Compound	Symmetry	Case	Functional	Remark	E_form [eV atom⁻¹]	observed
LaGa₂	P6/mmm	-	r²SCAN+D3(BJ)	doubtful: it includes the strain energy of another functional's geometry	-0.82	formation enthalpy -0.7151 eV/atom (298.15 K, liquid gallium solution calorimetry)
VCoB₂	I4̄m2	-	PBEsol	-	-0.66	-
Ag2Ga	P-62m	-	MACE-MPA-0 (machine-learned potential)	-	-0.06	-
PdAu₂Cu₅	P4/mmm	-	PET-MAD-S 1.6 (machine-learned potential)	-	-0.07	-
MoCo₂B₄	Immm	-	r2SCAN	-	-0.35	-
ordered Sn₀.₅Ge₀.₅Se	Pmc2₁	two-dimensional structure, 1 layer thick	PET-MAD-S 1.6 (machine-learned potential)	doubtful: it includes the strain energy of another functional's geometry	-0.23	-
Cd3Hg5Zn2Te10	P1	-	LDA	doubtful: it includes the strain energy of another functional's geometry	-0.25	-
SnHfO₃	R3̄	-	PBE	doubtful: it includes the strain energy of another functional's geometry	-2.57	-